{"formula": "In2Al4As4BiP", "sg": "P3m1, No. 156", "case": "pressure: 6 GPa", "xc": "DFT-r2SCAN", "lattice constant a [Å]": 4.019, "density [g/cm³]": 5.162, "mean distance to the nearest neighbour [Å]": 2.437, "shortest distance from Al to its first shell of neighbours [Å]": 2.308, "longest distance from Al to its first shell of neighbours [Å]": 2.662, "change in volume [%]": -7.853}
{"formula": "NbTi2HfN4", "sg": "P4mm, No. 99", "case": "(100) biaxial strain, ε = -1.5%", "xc": "DFT-PBEsol", "volume [Å³/atom]": 10}
{"formula": "Cd3S2Se", "sg": "P3m1, No. 156", "case": "ε_biax = -3% in the (0001) plane, all other strains zero", "xc": "PBE0@PBE", "calculated smallest direct gap [eV]": 2.292}
{"formula": "VLuO3", "sg": "Pm-3m, No. 221", "case": "lattice parameters set to PrVO3 values", "xc": "PBEsol+U", "remark": "doubtful", "spin polarisation near the Fermi level [%]": 26.44, "largest spin moment on one atom [μB]": 0.537, "experimental value": "unstrained VLuO3 (Pnma): ordered moment 1.2 μB (single crystal, for V, single-crystal neutron diffraction and spherical neutron polarimetry)"}
{"formula": "Mg2ZnO3", "sg": "Immm", "xc": "MACE-MPA-0 (machine-learned potential)", "energy of formation [eV/atom]": -2.4}
{"formula": "SnGeSb4Se8", "sg": "P2/m", "xc": "revPBE", "density of states within about 0.4 eV of the Fermi level [states/eV per atom]": 0.464}
{"formula": "Rb2PbO3", "sg": "Cmc21", "case": "-3% biaxial strain in the (001) plane, other dimensions held", "xc": "revPBE+D3(BJ)", "calculated band gap [eV]": 1.5}
{"formula": "NaMgBO3", "sg": "C2/c", "xc": "LAK", "remark": "doubtful", "hole mass (harmonic mean over directions) [m_e]": 1.643}
{"formula": "As2Te3 (arsenic telluride)", "case": "sheet, uniaxial strain εxx = +1.5%, x ∥ shortest lattice vector", "xc": "DFT-PBEsol", "electron affinity [eV]": 4.3}
{"formula": "PbSn2SeTe2", "sg": "P3m1, No. 156", "xc": "DFT-PBE", "shear modulus (Hill average) [GPa]": 11.06, "Young's modulus (Hill average) [GPa]": 29.68, "elastic constant C11 [GPa]": 66.19, "elastic constant C12 [GPa]": 21.13, "elastic constant C13 [GPa]": 20.60}
{"formula": "NbTi2Zr2N5", "sg": "Immm, No. 71", "case": "(100) biaxial strain, ε = +3%", "xc": "LAK", "density of states within about 0.2 eV of the Fermi level [states/eV per atom]": 0.384}
{"formula": "B2 MnPd", "sg": "Pm-3m", "xc": "optB88-vdW", "remark": "not the ground state; doubtful", "mean Fermi velocity [10⁵ m/s]": 5.102}
{"formula": "PbCr3P", "sg": "P-421m, No. 113", "xc": "DFT-PBEsol", "remark": "doubtful", "energy of formation [eV/atom]": 0.3}
{"formula": "ordered Ge0.5Si2Sn0.5C2", "sg": "Imm2, No. 44", "case": "(001) biaxial strain, ε = -1.5%", "xc": "DFT-PBEsol", "volume [Å³/atom]": 13}
{"formula": "Sn3Ge5C2", "sg": "Imm2", "case": "-3% biaxial strain in the (001) plane", "xc": "DFT-PBE", "lattice constant a [Å]": 3.788, "lattice constant b [Å]": 3.797, "lattice constant c [Å]": 29.53, "density [g/cm³]": 5.812, "mean distance to the nearest neighbour [Å]": 2.321, "shortest distance from Ge to its first shell of neighbours [Å]": 2.152}
{"formula": "Na5In3O4", "sg": "I4/mmm, No. 139", "xc": "optB88-vdW", "energy of formation [eV/atom]": -1.2}
{"formula": "IrNiGeSi", "sg": "Pm", "xc": "DFT-PBEsol", "volume [Å³/atom]": 14}
{"formula": "NbHf2Mg", "sg": "Pmm2, No. 25", "xc": "SevenNet-0 (machine-learned potential)", "volume [Å³/atom]": 21}
{"formula": "Zr2MgCaP4", "sg": "P4/mmm, No. 123", "xc": "DFT-PBE", "energy of formation [eV/atom]": -1.0}
{"formula": "HgPt", "sg": "P4/mmm, No. 123", "xc": "PET-OMat-S (machine-learned potential)", "bulk modulus [GPa]": 142}
{"formula": "EuFe2As2", "sg": "I4/mmm", "xc": "DFT-r2SCAN", "largest spin moment on one atom [μB]": 6.462, "experimental value": "ordered moment 6.8 μB (for Eu, in the orthorhombic phase that it takes on cooling)"}
{"formula": "ordered Hf0.25Ti0.25Zr0.5O2", "sg": "I-42m, No. 121", "case": "ε_biax = +2.25% in the (001) plane, all other strains zero", "xc": "DFT-r2SCAN", "lowest optical phonon at the zone centre (negative if imaginary) [cm⁻¹]": 86.90, "mean electronic relative permittivity": 5.174, "long-wavelength refractive index (mean over directions)": 2.275, "birefringence (extraordinary less ordinary index)": -0.178}
{"formula": "Hf3CN2", "sg": "P-3m1", "case": "-0.8% biaxial strain in the (0001) plane", "xc": "DFT-PBEsol", "density of states within about 0.2 eV of the Fermi level [states/eV per atom]": 0.269}
{"formula": "ordered ScGa0.5Al0.5O3", "sg": "Cm, No. 8", "case": "pressure: 5 GPa", "xc": "DFT-PBE", "longest distance from Sc to its first shell of neighbours [Å]": 2.319, "change in volume [%]": -3.859}